With PBE, we obtain for V2NbTaO8 (P-1) (spins alternating (001) planes) a net magnetic moment μ of 0.00 μ_B/atom.
With PBEsol, we obtain for a two-dimensional structure of W2SSe3 (remark: doubtful) a CBM depth below vacuum of 3.74 eV.
Calculations on BiSb3Te6 (Cm) (-2% biaxial strain in the (001) plane) with PBE+D3(BJ) yield an E_strain of 4.107 meV per atom and a ⟨σ_∥⟩ (tension positive) of -1.041 GPa.
With PBE, we obtain for Nb8C3N5 (Pmmm) an electronic DOS in a window of about ±0.4 eV centered on the Fermi energy of 0.421 states/eV per atom.
Calculations on ReVS2Te2 (P-6m2) with PBE+D3(BJ) yield an electronic DOS in a window of about ±0.2 eV centered on the Fermi energy of 0.544 states/eV per atom.
Calculations on body-centered cubic lithium metal with PBE yield an electronic DOS in a window of about ±0.2 eV centered on the Fermi energy of 0.481 states/eV per atom, a ⟨v_F⟩ of 8.348 10⁵ m/s, a polarization-averaged intraband plasma energy of 6.720 eV and a directionally averaged resistivity–mean free path product of 9.385 10⁻¹⁶ Ω m². When it is measured, the plasma energy is 6.4 eV (by fitting optical data).
With PBE+D3, we obtain for Sn2CSi5 (Cmm2) (at 4 GPa) a V/N of 19.8 Å3/atom.
With PBE+D3(BJ), we obtain for Ga6In2Se5S3 (P3m1) (at 0.5 GPa) a volume change of -1.618 %.
With PBEsol, we obtain for TaZrSiGe (Pmm2) a density ρ of 9.134 g/cm³, a mean NN distance of 2.650 Å, a cell length a of 3.712 Å, a cell length b of 7.644 Å, a lattice constant c of 4.778 Å and a mean distance d_avg of the 12 nearest atoms from the Ta site of 2.892 Å.
Calculations on Ba2Fe2OS2F2 (I4/mmm) (-3.6% uniaxial strain along [001], other dimensions held) with PBEsol yield a net magnetic moment μ of 0.82 μ_B/atom.
Calculations on TaMnPb2Si2 (C2/m) with PBEsol yield a V/N of 19.0 Å3/atom.
With HSE06@PBE, we obtain for B2NP (Pmm2) (at 0.5 GPa) a calculated band gap E_g of 1.98 eV.
With PBEsol, we obtain for PdPtNi2 (P4/mmm) a net magnetic moment μ of 0.56 μ_B/atom.
With PBE, we obtain for β-silicon nitride (-2% biaxial strain in the (10-10) plane) a calculated direct band gap of 4.562 eV. Measurements on unstrained Si3N4 (c (cubic), Fd-3m) find a band gap of 4.8 eV.
Calculations on Cd2Cl3Br (P3m1) with PBE+D4 yield a conduction-band effective mass of 0.35 m₀.
With GFN1-xTB (tight binding), we obtain for AlB7N8 (Cmm2) (-2% uniaxial strain along [001]) (remark: doubtful: it relaxed to a cell whose proportions differ from the given one's by over 8%) an orientationally averaged effective hole mass (harmonic average) of 0.984 m₀, an E_strain of 7.503 meV per atom and a σ (uniaxial, tension positive) of -11.79 GPa.